| compound | symmetry | system | measured | method | remark | result |
|---|---|---|---|---|---|---|
| KNaSn2Br6 | R3 | - | - | r²SCAN | - | ⟨ε∞⟩ 3.658; directionally averaged long-wavelength refractive index 1.913 |
| Nb4CuIn | No. 97 | - | - | SCAN | - | density of states N(E) averaged over approximately EF ± 0.2 eV 0.810 states/eV per atom |
| CsCuSe | No. 63 | uniaxially strained by +2.4% along [100], zero transverse strain | - | DFT-LDA | - | frequency of the lowest Γ-point optical mode (negative values denote imaginary frequencies) 20.85 cm-1 |
| CoNi2Al3 | No. 164 | - | - | HSE03 | - | theoretical bandgap energy 0.00 eV |
| K4AuI2Cl | P2/m | - | - | PBEsol+D3 | doubtful | harmonic average of the effective mass of holes over crystal directions 1.780 m0 |
| Co5Li | No. 123 | - | - | PET-OMat-S (machine-learned potential) | - | C44 80.20 GPa; ν (Hill average) 0.265; longitudinal acoustic velocity (polycrystalline average) 5.005 km/s; shear sound speed (polycrystalline) 2.829 km/s; ΘD (elastic) 417.5 K |
| TeAsI | P3m1 | - | - | DFT-LDA | - | cell volume per atom 30.5 A^3/atom |
| full-Heusler MnCo2Sn | - | +1.5% [110] uniaxial strain | unstrained MnCo2Sn (Fm-3m): volume 13.57 Å³/atom (diffraction) | GGA-PBEsol | - | cell volume per atom 12.9 A^3/atom |
| Ba3S2Se | P-3m1 | - | - | HSE | - | theoretical minimum direct band gap 3.163 eV; harmonic average of the effective mass of holes over crystal directions 0.632 m0 |
| C2H2O4 (oxalic acid) | No. 14 | at 4 GPa | - | HSE06+D3(BJ) | - | theoretical minimum direct band gap 5.158 eV |
| Ge5SSe2Te2 | Cm | - | - | MGGAC | - | me* 0.29 m0 |
| CuRhO2 | No. 166 | at the lattice parameters of CuGaO2 | unstrained CuRhO2 (3-layer polytype, R-3m): band gap 1.9 eV (powder, absorption edge in diffuse reflectance) | GGA-PBEsol | - | theoretical bandgap energy 0.68 eV |
| Cs2CaCdBr6 | No. 225 | - | - | r²SCAN | - | me* 0.35 m0 |
| CaZn2N2 | No. 164 | - | band gap 1.8 eV (trigonal P-3m1, powder, 300 K, diffuse reflectance) | HSE | - | theoretical bandgap energy 1.85 eV |
| Ca4BiS2I | I4/mmm | - | - | DFT-LDA | - | C33 103.6 GPa; C44 22.26 GPa; ν (Hill average) 0.228; longitudinal acoustic velocity (polycrystalline average) 4.519 km/s; shear sound speed (polycrystalline) 2.682 km/s; ΘD (elastic) 295.0 K |
| Y2Se2Te | No. 164 | at the lattice parameters of Y2S2Te | - | r²SCAN | without LO-TO splitting | top zone-centre optical mode 224 cm-1 |
| MgZn4SSe4 | No. 160 | - | - | r²SCAN | - | formation enthalpy -0.98 eV per atom |
| Ca6TiO8 | No. 225 | - | - | HSE | - | theoretical minimum direct band gap 5.197 eV |
| V3Cu2 | No. 139 | - | - | vdW-DF3-opt1 | - | density of states N(E) averaged over approximately EF ± 0.2 eV 0.735 states/eV per atom |
| SnGe7Si4 | No. 1 | (001) in-plane biaxial strain of +0.8% | - | GFN1-xTB (tight binding) | - | cell volume per atom 24.2 A^3/atom |
| BaCu4As2 | No. 65 | at 10 GPa | - | GGA-PBEsol | - | density of states N(E) averaged over approximately EF ± 0.2 eV 0.348 states/eV per atom |
| CdLaAg2 | No. 166 | - | - | HSE | - | cell volume per atom 24.1 A^3/atom |
| Ce6Ga2ON | No. 225 | - | - | GGA-PBEsol | - | density of states N(E) averaged over approximately EF ± 0.4 eV 2.858 states/eV per atom; spin polarization near the Fermi level 31.04 %; ω_max(Γ) of the simulation cell 460.8 cm-1; max. atomic spin moment ms 0.433 μ_B; Ce3GaN–Ce3GaO mixing energy (Pm-3m endmembers as reference) -8.676 meV per atom |
| ordered Mg0.75Cd0.25S | No. 215 | -1.5% [001] uniaxial strain | - | GGA-PBEsol | - | theoretical minimum direct band gap 2.589 eV |
| IrPt | No. 129 | at the lattice parameters of FePt | - | TM | - | density of states N(E) averaged over approximately EF ± 0.2 eV 1.062 states/eV per atom; average vF 4.680 10⁵ m/s |
| AuCuZn | No. 156 | - | - | r2SCAN+SOC | - | density of states N(E) averaged over approximately EF ± 0.2 eV 0.273 states/eV per atom; average vF 11.22 10⁵ m/s |
| SrO4Br2 | No. 68 | - | - | HSE06+BSE | - | binding energy Eb of the lowest-energy direct exciton 2.157 eV |
| CoGaF6 | No. 148 | - | - | CHGNet 0.3.0 (machine-learned potential) | without LO-TO splitting | top zone-centre optical mode 516 cm-1 |
| Hf6Nb2VIn3 | No. 65 | - | - | PBEsol+SOC | - | density of states N(E) averaged over approximately EF ± 0.4 eV 0.974 states/eV per atom; maximum on-site orbital magnetic moment (absolute value) 0.079 μ_B |
| SnGeBi2Te5 | No. 160 | - | - | r2SCAN0 | - | theoretical minimum direct band gap 0.987 eV |
| ZrNbN2 | No. 123 | shear strain of +1.12% between the [110] and [001] directions | - | GGA-PBEsol | - | theoretical bandgap energy 0.00 eV |
| InAl3P2Sb2 | No. 8 | +2% biaxial strain parallel to (001), zero out-of-plane strain | - | RS-DDH | - | theoretical minimum direct band gap 1.517 eV |